First-principles data

Q: What does PBEsol give for WMo in #47 (ε_biax = -4.5% in the (100) plane, all other strains zero)?
A: The N(E) within ~0.2 eV of E_F is 0.553 states/eV per atom, the strain energy per atom is 160.3 meV per atom and the average in-plane stress (tensile positive) is -40.18 GPa.

Q: What does SevenNet-0 (machine-learned potential) give for Pb2SbVO6 in #25 ([010] axis strained uniaxially by +1%)?
A: The strain energy per atom is 0.688 meV per atom and the axial stress under uniaxial loading (tensile positive) is 1.647 GPa.

Q: What does PBE+D3(BJ) give for TiPd2Te4Se2 in #156?
A: The volume is 23.0 Å³ per atom.

Q: What does CHGNet 0.3.0 (machine-learned potential) give for SrIn2Se4 in #66?
A: The volume is 30.8 Å³ per atom.

Task: estimate the rev-vdW-DF2 result for PdWS2Se2 in #10.
Answer: density ρ 7.011 g/cm3, ⟨d_NN⟩ 2.458 Å, unit-cell parameter a 5.669 Å, b-axis lattice constant 3.342 Å, lattice constant c 6.405 Å and cell angle beta (conventional cell) 90.78 °

Task: estimate the PET-OMat-S (machine-learned potential) result for Co3NiHf4 in #229.
Answer: frequency of the lowest Γ-point optical mode (negative values denote imaginary frequencies) 22.64 cm^-1

Q: What does PBE give for Sr2ZrRuO6 in #87 ([100] axis strained uniaxially by +1%)?
A: The magnetic moment is 0.20 Bohr magnetons per atom.

Q: What does PBEsol give for LiGaO2 (lithium gallate) in #141 (remark: without LO-TO splitting)?
A: The highest Γ-point phonon frequency is 573 cm^-1.

Task: estimate the mBJ result for Mg3ZnSn2O8 in #166.
Answer: electron effective mass m* 0.38 m₀

Q: What does PBEsol give for MnFePd2 in #119 (in the MnFeNi2 lattice)?
A: The N(E) within ~0.2 eV of E_F is 1.106 states/eV per atom, the mean Fermi velocity ⟨v_F⟩ is 2.569 10⁵ m/s, the spin polarization P close to the Fermi level is -19.64 % and the largest on-site spin moment is 3.063 μB.

Q: What does LDA give for HfGeO4 (hafnium germanate) in #65?
A: The electron effective mass m* is 0.34 m₀.

Q: What does PBE+D3(BJ) give for W4SSe7 in #6 ((001) biaxial strain, ε = -1%) (remark: doubtful: the k-points may have missed a band edge, or a crossing of bands)?
A: The theoretical band gap is 0.87 eV.

In experiments on YMn6Sn6 (P6/mmm), the ordered moment is 2.15 μB (for Mn, roughly, at 2 K, by neutron diffraction).
Task: estimate the r2SCAN result for YMn6Sn6 (Y166) in #191.
Answer: largest on-site spin moment 2.720 μB

Q: What does r2SCAN give for alpha-TiO in C2/m (+2% biaxial strain in the (001) plane)?
A: The maximum first-shell bond length around oxygen is 2.144 Å and the strain perpendicular to the (001) plane is -1.498 %.

Q: What does PBE give for Al3AsSb2 in #156 ((11-20) biaxial strain, ε = +1.5%)?
A: The unit-cell parameter a is 4.333 Å, the lattice constant c is 10.67 Å, the density ρ is 3.869 g/cm3, the ⟨d_NN⟩ is 2.603 Å, the minimum first-shell distance around Sb is 2.667 Å and the maximum first-shell bond length around antimony is 2.722 Å.

Task: estimate the PET-MAD-S 1.6+D3(BJ) (machine-learned potential) result for Ga2SeS in #187 ([11-20] axis strained uniaxially by -1.6%).
Answer: strain energy per atom 1.970 meV per atom and axial stress under uniaxial loading (tensile positive) -1.725 GPa

Q: What does r2SCAN give for Ta6NbC7 in #71?
A: The unit-cell parameter a is 3.154 Å, the b-axis lattice constant is 4.469 Å, the lattice constant c is 22.10 Å, the density ρ is 13.46 g/cm3, the ⟨d_NN⟩ is 2.226 Å and the minimum first-shell distance around C is 2.218 Å.

Task: estimate the PET-OMat-S (machine-learned potential) result for MoAg in #123.
Answer: volume 16.4 Å³ per atom

Task: estimate the PBE+D3(BJ) result for MgZn3O4 in Pm (at 6 GPa).
Answer: volume 11.7 Å³ per atom

Task: estimate the LDA result for PbHfO2S in #123 (at 3 gigapascals).
Answer: bulk modulus B 155 GPa

Task: estimate the PBE result for RhCo3 in #187.
Answer: N(E) within ~0.2 eV of E_F 1.045 states/eV per atom, mean Fermi velocity ⟨v_F⟩ 3.199 10⁵ m/s, spin polarization P close to the Fermi level -43.35 % and largest on-site spin moment 1.775 μB

Task: estimate the BLYP result for Tl2BrI in #123.
Answer: E_form -1.02 eV atom⁻¹

Task: estimate the r2SCAN result for K2PdC2 in #164.
Answer: volume 23.8 Å³ per atom

Experimentally, SnO2 (tetragonal, P42/mnm) has a formation enthalpy of -580.7 kJ/mol, or -2.006 eV/atom (298 K).
Task: estimate the WC result for SnO2 (tin dioxide) in #180 (remark: doubtful: it includes the strain energy of another functional's geometry).
Answer: E_form -1.27 eV atom⁻¹

Task: estimate the HSEsol result for a sheet of HfVS4.
Answer: magnetic moment 0.17 Bohr magnetons per atom

Q: What does PBE give for GeSnO4 in #65?
A: The bulk modulus B is 195 GPa.

Task: estimate the PBE result for Sn4SSeTe2 in #25.
Answer: volume 29.9 Å³ per atom

Task: estimate the SevenNet-l3i5 (machine-learned potential) result for PtNi3GeSi3 in #6.
Answer: frequency of the lowest Γ-point optical mode (negative values denote imaginary frequencies) 96.57 cm^-1

Task: estimate the vdW-DF result for wurtzite magnesium oxide ((11-20) biaxial strain, ε = +1.5%).
Answer: strain energy per atom 3.030 meV per atom and average in-plane stress (tensile positive) 2.587 GPa

Task: estimate the PBEsol result for MgInAlO4 in #160.
Answer: harmonic mean of the directional hole effective masses 2.598 m₀

Q: What does PBEsol give for SrCaNCl in #160 (ε_biax = +3.6% in the (0001) plane, all other strains zero)?
A: The strain energy per atom is 23.34 meV per atom and the average in-plane stress (tensile positive) is 4.706 GPa.

Q: What does PBE give for Os4GeSi3 in R3 (remark: doubtful: it includes the strain energy of another functional's geometry)?
A: The E_form is -0.13 eV atom⁻¹.